- Ga3NAs2 (#156): r²SCAN computed bandgap 0.00 eV
- Ti2TaFe (#123): MS1 average DOS within approximately ±0.2 eV of the Fermi level 0.757 states/eV per atom, average v_F 3.640 10⁵ m/s
- W2MoCo3 (#25), -1.2% biaxial strain in the (010) plane: PET-OMat-S (machine-learned potential) E_strain 2.703 meV atom⁻¹, avg. in-plane stress (+ = tension) -2.761 GPa
- K2CN2 (#12): DD-r²SCANH computed bandgap 6.40 eV
- RuCoCuAl (#99): HSE computed bandgap 0.00 eV
- Tm2O2Se (#164): HSE maximum local spin moment 1.977 Bohr magnetons
- LiCr2IO6 (#146): HSE V/N 10.8 Å^3/atom
- FeS (#187): r²SCAN (remark: not the ground state; doubtful) V/N 15.2 Å^3/atom; vs experimental value: FeS (P-62c): volume 15.09 Å³/atom (diffraction)